crystal  symmetry  system  experiment  theory  result
monoclinic AgAuS₂  C2/m, no. 12  +1% [100] uniaxial strain  -  r2SCAN+D3(BJ)  lattice parameter a 7.597 angstrom; unit-cell parameter b 3.518 angstrom; c-axis length 6.562 angstrom; density 7.619 g/cm³; mean nearest-neighbour distance 2.391 angstrom; shortest Ag–neighbor distance in the first coordination shell 2.442 angstrom
tetragonal ordered Sn₀.₈Ge₀.₁Si₀.₁  I4̄, no. 82  -  -  r²SCAN  lattice parameter a 10.06 angstrom; c-axis length 6.372 angstrom; density 5.413 g/cm³; mean nearest-neighbour distance 2.638 angstrom
CdI2-type hafnium(IV) selenide  -  -1% [0001] uniaxial strain  unstrained HfSe2 (P-3m1): density 7.46 g/cm³; unstrained HfSe2 (hexagonal, P-3m1): a = 3.75 Å  r2SCAN+D3(BJ)  lattice parameter a 3.747 angstrom; c-axis length 6.136 angstrom; density 7.488 g/cm³; mean nearest-neighbour distance 2.661 angstrom; shortest Se–neighbor distance in the first coordination shell 2.661 angstrom; largest Se–ligand distance in the first coordination shell 2.661 angstrom
SrLi2SiTe4  I-42m  -  -  HSE  lattice parameter a 7.454 angstrom; c-axis length 8.641 angstrom; density 4.427 g/cm³; mean nearest-neighbour distance 2.705 angstrom; shortest Sr–neighbor distance in the first coordination shell 3.517 angstrom; largest Sr–ligand distance in the first coordination shell 3.548 angstrom
monoclinic PdSiS₃  C2/m, no. 12  -  -  r2SCAN+rVV10  lattice parameter a 14.01 angstrom; unit-cell parameter b 3.403 angstrom; c-axis length 9.081 angstrom; density 3.697 g/cm³; mean nearest-neighbour distance 2.179 angstrom; cell angle beta (conventional cell) 106.8 deg
monoclinic tungstia  P2₁/c, no. 14  -1% [100] uniaxial strain  WO3 (monoclinic, P21/c): a = 7.297, b = 7.528, c = 7.68 Å (powder, P21/n setting, XRD Rietveld refinement, on the paper's own axes); unstrained WO3 (P21/c): density 7.16 g/cm³ (specific gravity)  r²SCAN  lattice parameter a 7.417 angstrom; unit-cell parameter b 7.540 angstrom; c-axis length 10.73 angstrom; density 7.105 g/cm³; mean nearest-neighbour distance 1.786 angstrom; shortest W–neighbor distance in the first coordination shell 1.760 angstrom
orthorhombic VClBr₃  Pmn2₁, no. 31  at a pressure of 1 GPa  -  r2SCAN+D3(BJ)  lattice parameter a 7.567 angstrom; unit-cell parameter b 6.346 angstrom; c-axis length 6.179 angstrom; density 3.650 g/cm³; mean nearest-neighbour distance 2.219 angstrom; shortest V–neighbor distance in the first coordination shell 2.136 angstrom
tetragonal ordered Mg₀.₅Cd₀.₅PtIn  P4̄m2, no. 115  +1% biaxial strain parallel to (001)  -  r²SCAN  lattice parameter a 4.548 angstrom; c-axis length 6.254 angstrom; density 9.709 g/cm³; mean nearest-neighbour distance 2.753 angstrom; shortest Cd–neighbor distance in the first coordination shell 2.780 angstrom; largest Cd–ligand distance in the first coordination shell 2.780 angstrom
ScIn2N3  P3m1  -  -  r²SCAN  lattice parameter a 3.518 angstrom; c-axis length 8.544 angstrom; density 5.742 g/cm³; mean nearest-neighbour distance 2.133 angstrom; shortest In–neighbor distance in the first coordination shell 2.162 angstrom; largest In–ligand distance in the first coordination shell 2.179 angstrom
trigonal Mg₃Cd₂HgS₆  P3m1, no. 156  -  -  HSE  lattice parameter a 4.104 angstrom; c-axis length 19.88 angstrom; density 3.954 g/cm³; mean nearest-neighbour distance 2.485 angstrom
rhombohedral YTiN₂  R3̄m, no. 166  -  -  r²SCAN  lattice parameter a 3.196 angstrom; c-axis length 15.91 angstrom; density 5.834 g/cm³; mean nearest-neighbour distance 2.227 angstrom
rhombohedral ordered PbS₀.₅Se₀.₅  R3̄m, no. 166  -  -  r²SCAN  lattice parameter a 4.296 angstrom; c-axis length 21.04 angstrom; density 7.783 g/cm³; mean nearest-neighbour distance 3.019 angstrom